{"compound": "Hg3S2Te", "space_group": "C2", "system": "ordered P1 structure with 13% unlike-atom pairs", "method": "MACE-MPA-0+D3(BJ) (machine-learned potential)", "atomic volume [Å³/atom]": 26.2}
{"compound": "Ni3Ag3Sn2 intermetallic", "space_group": "Pm", "system": "(001) in-plane biaxial strain of +2%", "method": "PBEsol", "a-axis length [Å]": 5.488, "b lattice parameter [Å]": 4.340, "unit-cell edge length c [Å]": 5.346, "mass density [g/cc]": 9.800, "average nearest-neighbor distance [Å]": 2.609, "shortest Ag–X distance (X in the first shell) [Å]": 2.588}
{"compound": "InGa3N4", "space_group": "P3m1", "system": "-3% uniaxial strain along [0001]", "method": "PBEsol", "me* [mₑ]": 0.12}
{"compound": "rhombohedral BiFeO3", "space_group": "R3c", "method": "HSE06", "computed band gap Eg [eV]": 3.20}
{"compound": "NbPI", "space_group": "P-6m2", "method": "LDA", "D(E) averaged from about 0.2 eV below to about 0.2 eV above EF [states/eV per atom]": 0.867}
{"compound": "HfPtS2Se2", "system": "2D form", "method": "PBEsol", "harmonic average of the effective mass of holes over crystal directions [mₑ]": 0.193}
{"compound": "tungsten molybdenum carbide (WMo2C3)", "space_group": "P-6m2", "system": "pressure: 9 GPa", "method": "PBEsol", "lowest ω_opt(Γ) (< 0 if imaginary) [1/cm]": 174.9}
{"compound": "RuCoPtNi intermetallic", "space_group": "Pmmm", "system": "keeping the FeCoPtNi lattice", "method": "PBEsol", "D(E) averaged from about 0.2 eV below to about 0.2 eV above EF [states/eV per atom]": 1.519, "average vF [10⁵ m/s]": 2.873, "spin polarisation near the Fermi level [%]": -11.17, "largest single-site spin moment (m_max) [Bohr magnetons]": 1.313}
{"compound": "HfV2Si3C6", "space_group": "P31m", "method": "MACE-MPA-0 (machine-learned potential)", "formation energy per atom [eV per atom]": -0.10}
{"compound": "TiAl", "space_group": "P4/nmm", "system": "-1% uniaxial strain along [100]", "method": "rSCAN", "computed band gap Eg [eV]": 0.00, "measured": "unstrained TiAl (P4/mmm): band gap = 0 eV (metallic, no gap)"}
{"compound": "In2AsN", "space_group": "P-4m2", "system": "-1% biaxial strain in the (001) plane", "method": "r2SCAN", "E_strained − E_unstrained [meV per atom]": 1.513, "average in-plane stress (tensile positive) [GPa]": -0.991}
{"compound": "gallium antimonide (GaSb)", "space_group": "P4/mmm", "system": "pressure: 1.5 GPa", "method": "PBEsol", "volumetric strain [%]": -2.460}
{"compound": "tin silicide (SnSi2)", "space_group": "Fm-3m", "method": "PBEsol", "D(E) averaged from about 0.2 eV below to about 0.2 eV above EF [states/eV per atom]": 0.606, "average vF [10⁵ m/s]": 10.36}
{"compound": "WSSe", "space_group": "P-6m2", "system": "(0001) in-plane biaxial strain of -2.4%", "method": "PBE+D3(BJ)", "atomic volume [Å³/atom]": 17.8}
{"compound": "niobium aluminum carbide (Nb5Al2C3)", "space_group": "R-3m", "method": "SevenNet-l3i5 (machine-learned potential)", "formation energy per atom [eV per atom]": -0.56}
{"compound": "Ge2Ga2Te5", "space_group": "P-3m1", "system": "-1.2% biaxial strain in the (0001) plane", "method": "rev-vdW-DF2", "a-axis length [Å]": 4.072, "unit-cell edge length c [Å]": 16.81, "mass density [g/cc]": 6.347, "average nearest-neighbor distance [Å]": 2.828, "shortest Te–X distance (X in the first shell) [Å]": 2.732, "distance from tellurium to the furthest atom in its first coordination sphere [Å]": 3.080}
{"compound": "3C-SiC", "space_group": "F-43m", "method": "PBEsol", "energy difference ΔE with respect to the R3m phase [meV per atom]": 1.02}
{"compound": "strontium bismuth oxide (Sr3Bi2O8)", "space_group": "R-3m", "method": "PBEsol", "atomic volume [Å³/atom]": 16.7}
{"compound": "W3Ti4MoSi8", "space_group": "Pm", "system": "+1.6% biaxial strain in the (010) plane", "method": "r2SCAN", "atomic volume [Å³/atom]": 14.5}
{"compound": "TiGeO4", "space_group": "Cmmm", "method": "PBE", "remark": "without LO-TO splitting", "highest phonon wavenumber at q = 0 (without LO–TO splitting) [1/cm]": 772}
{"compound": "Al4PAs2Sb", "space_group": "Pmm2", "method": "GW (G0W0 from PBE)", "computed band gap Eg [eV]": 1.35}
{"compound": "ordered In0.5Ga0.5As", "space_group": "P3m1", "system": "(11-20) in-plane biaxial strain of +3%", "method": "PET-MAD-S 1.6 (machine-learned potential)", "atomic volume [Å³/atom]": 26.7}
{"compound": "TiVO4", "space_group": "I-4m2", "system": "started as F222", "method": "SCAN", "net magnetization [μB/atom]": 0.17}
{"compound": "HfSnO4", "space_group": "Cmmm", "system": "-0.5% biaxial strain in the (001) plane", "method": "PBEsol", "atomic volume [Å³/atom]": 12.3}